Calculated properties

formula, symmetry, system, theory, remark, atomic volume [Å³ per atom], lab value
CdHg2MgTe4, "Pmm2, #25", -, PET-MAD-S 1.6 (machine-learned potential), -, 35.0, -
HfO8Ti2Zr, "Pmm2, #25", -, MACE-MPA-0 (machine-learned potential), -, 10.3, -
Al4PAs2Sb, Pmm2, -, PET-OMat-S (machine-learned potential), -, 24.3, -
AlBN2, "P3m1, #156", -, r²SCAN, -, 8.2, -
CdO2Pb, "Pmma, #51", -, vdW-DF-cx, doubtful: it relaxed to a cell whose proportions differ from the given one's by over 8%, 15.5, -
I2PPbY, "P-6m2, #187", 6 GPa, r2SCAN+rVV10, -, 34.6, -
BrCl2Na3, "I4/mmm, #139", +3% biaxial strain parallel to (110), GGA-PBEsol, -, 24.4, -
cubic strontium titanium trioxide, -, -, r2SCAN+rVV10, -, 11.8, volume = 11.91 Å³/atom (diffraction)
Rb2AgInCl6 double perovskite, Fm-3m, -, GGA-PBEsol, -, 27.4, -
In3N4Y, "R-3m, #166", -, GGA-PBEsol, -, 13.0, -
Ag2CoTa, "Imm2, #44", 3 GPa, GGA-PBEsol, -, 14.9, -
alpha-quartz-type carbon dioxide, -, -, PET-OMat-S (machine-learned potential), -, 7.4, "CO2 (Pa-3): volume = 14.82 Å³/atom (150 K, diffraction)"
indium mononitride, -, -, revPBE, -, 16.8, volume = 15.39 Å³/atom (diffraction)
ScTaZnAs, Pmmn, -, GGA-PBEsol, -, 18.2, -
O6SnSr2Zr, "Amm2, #38", -, GGA-PBEsol, -, 13.8, -
ordered Al0.5In0.5N, "P3m1, #156", -, rev-vdW-DF2, -, 12.3, -
H6Mg2Os, "Fm-3m, #225", -, PW91, -, 8.2, -
Ag2AuCu3Sn2, "Pm, #6", +1% biaxial strain parallel to (001), GGA-PBE, -, 17.2, -
Al2InN5Sc2, "R-3m, #166", +2% uniaxial deformation along [0001], GGA-PBEsol, -, 10.5, -
AuCd-type IrMo, -, -1% uniaxial deformation along [010], GGA-PBEsol, -, 14.5, unstrained IrMo (Pmma): volume = 14.64 Å³/atom (diffraction)
LaScO3, C2/m, at 9 GPa, GGA-PBE, -, 13.4, LaScO3 (Pnma) at ambient pressure: volume = 13.31 Å³/atom (diffraction)
Ga3N6Sc2Y, "C2, #5", +1.5% biaxial strain parallel to (010), PET-OMat-S+D3(BJ) (machine-learned potential), -, 11.3, -
Hg3PbSe2Te2, "Pm, #6", -, GGA-PBE, -, 35.9, -
CuHfNaSe3, "Pnma, #62", -, PET-OMat-S (machine-learned potential), -, 22.6, volume = 22.00 Å³/atom (diffraction)